Computed values

| Crystal | Symmetry | Method | Result | lab value |
|---|---|---|---|---|
| zinc-blende ZnS | - | r2SCAN+rVV10, at 300 K with vibrations | V(300 K) from r2SCAN with phonon contributions 19.50 Å3/atom | volume = 20.51 Å³/atom (diffraction) |
| GdBiTe$_3$ | R3m | DFT-HSE06 | theoretical band gap 1.4 eV | - |